Al2Ga2PAs3 [Amm2]
functional: GGA-PBEsol
E_mix (ref. Ga4PAs3 and Al4PAs3, both Amm2): 4.268 meV atom⁻¹

B1 AlN, (001) facet, 8.1 Å thick film
functional: GGA-PBE
ionisation energy: 4.85 eV
experimental value: AlN (P63mc): ionisation energy = 9.5 eV (air-exposed epitaxial film, unchanged after sputter and anneal, synchrotron ARUPS)

KYS2 [R-3m]
functional: GGA-PBEsol
calculated VBM–CBM gap: 2.24 eV
experimental value: KYS2 (R-3m): band gap = 4.01 eV (doped, band edge in photoluminescence excitation)

Ti2CN [P4/mmm], point defect Va_Ti⁰ (next to 4 C and 2 N), relative to the pure elements, supercell of 32 atoms
functional: LDA
remark: doubtful: it includes the strain energy of another functional's geometry
defect formation enthalpy ΔHf: 7.16 eV

HfN [P63/mmc]
functional: GGA-PBEsol
ΔEf: -1.85 eV atom⁻¹
experimental value: HfN (B1, Fm-3m): formation enthalpy = -88.2 kcal/mol, or -1.91 eV/atom (298 K)

TaNbP2 [Pmm2]
functional: MACE-MPA-0 (machine-learned potential)
Hill shear modulus: 120.3 GPa
E_VRH: 302.9 GPa
ν (Hill average): 0.259

ReSSe [R3m], freestanding sheet, 5-layer-thick film
functional: LDA+SOC
N(E) within ~0.2 eV of EF: 0.689 states/eV per atom

TaMoSe3Te [P3m1], point defect P_Se (site 1 of 3), on 1 of 12 sublattice sites
functional: LDA
substitution energy: 1.04 eV

Na2H8AsPO10 [Pm]
functional: GGA-PBEsol
theoretical density: 2.433 g cm⁻³
average distance from each atom to its closest neighbor: 1.292 Å
lattice parameter a: 5.410 Å
lattice constant b: 6.995 Å
cell length c: 5.780 Å
conventional unit cell angle β: 93.53 °

PdCu4Al4Sn [Cm], point defect Sn_i⁰, relative to the pure elements, supercell of 30 atoms
functional: PET-MAD-S 1.6 (machine-learned potential)
defect formation enthalpy ΔHf: 2.66 eV

Y3ScO6 [P3m1], point defect F_O (next to 4 Y), on 1 of 18 sublattice sites
functional: HSEsol
calculated width of the largest electronic gap close to EF: 5.193 eV
calculated energy separation between the highest filled and lowest empty states: 0.000 eV

TiAlO3 [R3c]
functional: GGA-PBEsol
ΔEf: -2.93 eV atom⁻¹

NbSSe [P3m1], freestanding sheet, 2-layer-thick film
functional: LDA
N(E) within ~0.2 eV of EF: 0.627 states/eV per atom

Ga3Al2Sb5 [Imm2], (100) facet, 6.5 Å thick film
functional: GGA-PBEsol
average distance from each atom to its closest neighbor: 2.653 Å
slab thickness between the outermost nuclei: 4.876 Å
minimum nearest-neighbour distance: 2.635 Å

AgAuSn [I4mm], (100) facet, 7.3 Å thick film
functional: GGA-PBEsol
surface energy per unit area: 0.84 J/m^2

SnSi4C3Ge2 [P3m1], (11-20) facet, 3.5 Å thick film
functional: PBE+D3(BJ)
EA: 4.22 eV